Computed values

## Ga5N4As in Imm2, orthorhombic
DFT-PBEsol results
E_f: -0.36 eV/atom

## MgScAuCu in F-43m
DFT-PBEsol results
E_f: -0.49 eV/atom

## KIBr2 in P63/mmc, hexagonal
DFT (LDA) results
E_f: -1.33 eV/atom

## Re-Fe-In compound ReFe2In in Fm-3m, cubic
DFT (r2SCAN) results
remark: doubtful
E_f: 0.44 eV/atom

## Ta-Ru-Co compound TaRu3Co2 in P-6m2, hexagonal
AM05 results
E_f: 0.19 eV/atom

## Nb3VSi2C2 in P3m1
hybrid DFT (HSE06) results
remark: doubtful: it includes the strain energy of another functional's geometry
E_f: -0.65 eV/atom

## In2Ga2AlAs5 (indium gallium aluminum arsenide) in I-4m2, tetragonal
rev-vdW-DF2 results
E_f: -0.28 eV/atom

## SiS2 in Fdd2
DFT (r2SCAN) results
E_f: -0.77 eV/atom
observed: SiS2 (Ibam): formation enthalpy = -250 kJ/mol, or -0.88 eV/atom (298 K, thermochemical tables)

## Ir-Pt-Al compound IrPtAl2 in P4/mmm, tetragonal
RPA@r2SCAN results
E_f: -0.96 eV/atom

## Au2Ni4In2BC in I4/mmm, tetragonal
SOGGA11 results
E_f: 0.06 eV/atom

## Pt-Cu-Ag-Ga compound Pt4CuAgGa2 in Cmmm, orthorhombic
DFT-PBEsol results
E_f: -0.40 eV/atom

## Sc2CuIn in P4/mmm
hybrid DFT (HSE06) results
E_f: -0.42 eV/atom

## V2H (vanadium hydride) in I41/amd, tetragonal
PET-MAD-S 1.6 (machine-learned potential) results
E_f: -0.16 eV/atom

## SrMgPdGe2 (strontium magnesium palladium germanide) in I-4m2, tetragonal
DFT-PBEsol results
E_f: -0.63 eV/atom

## Mg4BiSbAs2O12 in Amm2, orthorhombic
DFT (LDA) results
remark: doubtful: it includes the strain energy of another functional's geometry
E_f: -2.24 eV/atom

## Ca-Zr-Ir compound CaZrIr in P4/nmm, tetragonal
PET-OMat-S (machine-learned potential) results
E_f: -0.59 eV/atom